Calculated properties

SevenNet-0 (machine-learned potential) gives rhombohedral CdFeC2O6 (space group R-3) a mean atomic volume of 11.0 Å3/atom.

MACE-MPA-0 (machine-learned potential) gives tetragonal FePt2 (space group I4_1/amd) (remark: not the ground state) a mean atomic volume of 14.7 Å3/atom.

DFT-r2SCAN gives orthorhombic Ba2MnS4 (space group Fmmm) (remark: not the ground state) a mean atomic volume of 24.8 Å3/atom.

DFT-HSE06 predicts that triclinic Cu3AgPb2Te6 (space group P1) (+1.5% uniaxial strain along [001]) has a mean atomic volume of 31.2 Å3/atom.

DFT (LDA) predicts that rhombohedral La2Sb2Te3 (space group R-3m) has a mean atomic volume of 31.5 Å3/atom.

DFT-r2SCAN predicts that Si2Ge3C (space group Cm) has a mean atomic volume of 17.4 Å3/atom.

PET-OMAD-S (machine-learned potential) gives tetragonal ordered Zn0.2Cd0.8Se (space group I-4) a mean atomic volume of 26.9 Å3/atom.

r²SCAN+D3(BJ)-ATM gives Mo3Te4 (space group R-3) a mean atomic volume of 25.7 Å3/atom. Measurements on it find a volume of 24.94 Å³/atom (293 K, diffraction).

WC gives cubic Cs2LiNF6 (space group Fm-3m) (at 9 GPa) a mean atomic volume of 12.7 Å3/atom.

DFT-PBEsol gives orthorhombic Ta5CoRu5Pt (space group Imm2) a mean atomic volume of 15.0 Å3/atom.

DFT-PBEsol predicts that orthorhombic BaCaZnS3 (space group Cmcm) has a mean atomic volume of 23.6 Å3/atom.

DFT-HSE06 predicts that orthorhombic CaCu2O3 (space group Pmmn) (+3% uniaxial strain along [100]) has a mean atomic volume of 12.5 Å3/atom.

DFT-r2SCAN gives Fe3Cu (space group Pm-3m) (remark: doubtful) a mean atomic volume of 11.9 Å3/atom.

DFT-HSE06 gives orthorhombic RbHg2AlTe4 (space group I222) a mean atomic volume of 38.9 Å3/atom.

DFT-r2SCAN predicts that monoclinic BaAg2PbSSe3 (space group Cm) has a mean atomic volume of 27.7 Å3/atom.

DFT-r2SCAN gives tetragonal ordered In0.5Ga0.5Sb (space group P4/mmm) (+3% uniaxial strain along [110]) a mean atomic volume of 26.6 Å3/atom.

PET-OMAD-S (machine-learned potential) gives tetragonal ordered Mg0.5Cd0.25Hg0.25Se (space group I-42m) a mean atomic volume of 27.3 Å3/atom.

MACE-MPA-0 (machine-learned potential) predicts that triclinic CrPt4 (space group P-1) (-2.4% biaxial strain in the (100) plane) has a mean atomic volume of 14.8 Å3/atom.

DFT-r2SCAN predicts that orthorhombic ordered Ti0.75Hf0.25C (space group Cmmm) (-1% biaxial strain in the (001) plane) has a mean atomic volume of 10.6 Å3/atom.

optB88-vdW gives tetragonal SrCd4Ge3 (space group P4/mmm) a mean atomic volume of 24.6 Å3/atom.

MACE-MPA-0 (machine-learned potential) gives hexagonal CoNiSi (space group P6_3/mmc) a mean atomic volume of 10.8 Å3/atom.

DFT-r2SCAN predicts that monoclinic RbRuTe2 (space group C2/c) (at 1.5 GPa) has a mean atomic volume of 31.6 Å3/atom.

DFT-r2SCAN gives hexagonal MoGa2 (space group P6_222) (+0.75% biaxial strain in the (0001) plane) a mean atomic volume of 18.1 Å3/atom.

DFT-r2SCAN gives rhombohedral LiYTi2O6 (space group R3) (-0.5% uniaxial strain along [11-20]) a mean atomic volume of 10.9 Å3/atom.

r²SCAN+D3(BJ) gives trigonal CaYAg2Sn2 (space group P-3m1) a mean atomic volume of 23.9 Å3/atom.

DFT-r2SCAN predicts that rhombohedral Ge2Sn9C5 (space group R3m) has a mean atomic volume of 20.4 Å3/atom.

DFT-r2SCAN predicts that Fe3GeO4 (space group I-42m) (remark: not the ground state) has a mean atomic volume of 12.8 Å3/atom.

PET-OMat-S+D3(BJ) (machine-learned potential) gives MgAgGaSe3 (space group Cm) a mean atomic volume of 25.1 Å3/atom.

DFT-r2SCAN predicts that tetragonal Sr2Pd3ZnGe4 (space group P-4m2) (+0.5% uniaxial strain along [001]) has a mean atomic volume of 19.9 Å3/atom.

DFT-r2SCAN gives cubic Rh7Ag (space group Fm-3m) (+1.2% biaxial strain in the (001) plane) a mean atomic volume of 14.3 Å3/atom.

DFT-PBEsol gives monoclinic Ni4IrCu2 (space group C2/m) a mean atomic volume of 11.2 Å3/atom.

SevenNet-l3i5 (machine-learned potential) predicts that C14 TaCo2 has a mean atomic volume of 12.7 Å3/atom. Experimentally, TaCo2 (Fd-3m) has a volume of 12.59 Å³/atom (diffraction).